First-principles data

compound & symmetry & case & theory & remark & result & experiment \\
\hline
Pt5TlP & P4/mmm & - & r2SCAN & - & net magnetization 0.00 μB/atom & - \\
PdTi & P4/mmm, tetragonal & without spin polarization & r2SCAN+rVV10 & - & cell volume per atom 15.1 Å³ per atom & PdTi (Pm-3m): volume 16.08 Å³/atom (diffraction) \\
double perovskite TbNaCs$_{2}$Cl$_{6}$ & - & - & HSE06 & 4f levels left out & theoretical energy band gap 6.55 eV & TbNaCs2Cl6 (Fm-3m): optical gap 5.08 eV (nanostructure, UV-vis absorption) \\
CuI, doped with 10^16.5 cm⁻³ O, grown at 340 °C with anion share 0.75 & - & - & VASP (PBEsol with hybrid band edges) & - & decimal logarithm of the hole number density per cubic centimetre 19.11; acceptor ionization energy 0.391 eV; log10 of the compensating charge density in cm⁻³ 18.06; log₁₀ solid solubility (cm⁻³) 19.60; solute supersaturation Δμ -0.511 eV & - \\
4H-tin(IV) sulfide & P6$_{3}$mc, hexagonal & H interstitial (H$_{\mathrm{i}}$) & a hydrogen-like model (on r2SCAN+rVV10's band mass) & - & depth of the defect's deepest level from the nearer band edge 0.04 eV; donor CTL below the CB minimum 0.04 eV & - \\
Nb$_{2}$In$_{3}$Sc$_{3}$N$_{4}$ & P-3m1, trigonal & - & the learned potential PET-MAD, at its own relaxed structure and not DFT's & - & MLIP-relaxed volume 14.65 Å³ per atom; formation energy ΔE$_{f}$ with structures relaxed and evaluated by a machine-learned interatomic potential -1.338 eV atom⁻¹; energy relative to competing phases from a machine-learning potential at its own optimized geometries 65 meV per atom & - \\
antiperovskite K$_{3}$OBr & - & - & r2SCAN & - & theoretical minimum direct band gap 1.36 eV & - \\
ZnNiF6 & R-3 & - & r2SCAN+rVV10 & - & cell volume per atom 10.7 Å³ per atom & - \\
VCsB$_{2}$O$_{6}$ & Pmn2$_{1}$, orthorhombic & - & HSE06 & - & theoretical minimum direct band gap 4.08 eV & - \\
(01-14) IrCoNa$_{2}$S$_{4}$ surface & P-3m1, trigonal & without spin polarization & r2SCAN+rVV10 & - & ionization energy 4.24 eV & - \\
0.6 µm of GaAs, doped to 1e15 cm⁻³ & - & - & PBE phonon scattering with HSE06-matched bands in an energy-diffusion equation & - & drift velocity of electrons at breakdown 0.511 10⁷ cm/s & - \\
LuTeCl & C2/m, monoclinic & - & HSE06 & - & Heyd–Scuseria–Ernzerhof (HSE06) energy gap E$_{g}$ 2.31 eV & - \\
(001) RhPtO$_{2}$N surface & P2$_{1}$/c, monoclinic & - & r2SCAN & - & ionization energy 5.33 eV & - \\
Si-face 3C-SiC(111) terminated with 2/3 ML CN and 1/3 ML As & - & - & VASP (PBE) & counted from the hydrogen-terminated face & surface stress increment -1.96 N/m & - \\
Hg2In3As3Se2 & C2221 & no spin & PBE & - & density ρ 6.22 g/cm³; atomisation energy per atom 2.39 eV atom⁻¹; D(E$_{F}$) 0.01 per eV per atom & - \\
(100) strontium chromate surface & I4$_{1}$/amd, tetragonal & - & band alignment in G0W0 (on r2SCAN's bands) & - & G0W0 ionization potential 8.69 eV; EA (G0W0, most stable surface) 3.71 eV & - \\
Si: silicon with 2 Al and 1 P added, and 4 Si removed, in charge state −2, structure 533791 & - & - & r2SCAN & - & E − E$_{initial}$ -0.67 eV & - \\
ScSn2 & I41/amd & - & r2SCAN & - & net magnetization 0.00 μB/atom & - \\
Ra$_{5}$Cl$_{2}$F$_{8}$ & I4/mmm, tetragonal & - & r2SCAN & - & theoretical energy band gap 5.84 eV & - \\
IrB2 & P63/mmc & (10-10) surface & r2SCAN+rVV10 & - & WF 5.27 eV & - \\
(001) Co$_{2}$LaB$_{2}$ surface & I4/mmm, tetragonal & without spin polarization & r2SCAN & - & surface energy γ 1.59 J/m2 & - \\
(601) La$_{8}$Ca$_{3}$N$_{9}$H$_{2}$ surface & C2/m, monoclinic & - & r2SCAN+rVV10 & - & surface energy γ 0.87 J/m2 & - \\
Rh$_{4}$AcRbAs$_{4}$ & P4/mmm, tetragonal & - & r2SCAN+rVV10 & - & density ρ 8.07 g/cm³; energy relative to competing phases 51 meV per atom; atomisation energy per atom 4.83 eV atom⁻¹; D(E$_{F}$) 0.50 per eV per atom & - \\
PtPdSb$_{2}$ & P-3m1, trigonal & - & r2SCAN & - & cell volume per atom 20.8 Å³ per atom & - \\
ZnCdPt$_{4}$Cs$_{2}$ & Pmma, orthorhombic & - & PBE & - & formation energy -0.25 eV atom⁻¹ & - \\
AlN + 2 O − 3 N (charge +2, config. 94076e) & - & - & our DFT code (PBEsol) & - & E − E$_{initial}$ -1.08 eV & - \\
La3C2N2 & C2/m & (112) surface & r2SCAN+rVV10 & - & WF 2.13 eV & - \\
eulytine (bismuth orthosilicate) & - & - & r2SCAN & - & net magnetization 0.00 μB/atom & - \\
PdAcGe & P-6m2, hexagonal & - & r2SCAN & - & formation energy -0.97 eV atom⁻¹ & - \\
InP (thickness 1.1 um, dopant conc. 1E+15 cm-3) & - & - & VASP (PBE) & - & reverse breakdown voltage 38.9 V; log10 tunneling leakage at breakdown 1.40 A/cm²; E(α$_{p}$ = 10⁴ cm⁻¹) 0.300 MV/cm & - \\
NaBiF4 & I41/amd & - & r2SCAN & - & net magnetization 0.00 μB/atom & - \\
YAcAl2O6 & R32 & - & r2SCAN & - & formation energy -3.56 eV atom⁻¹ & - \\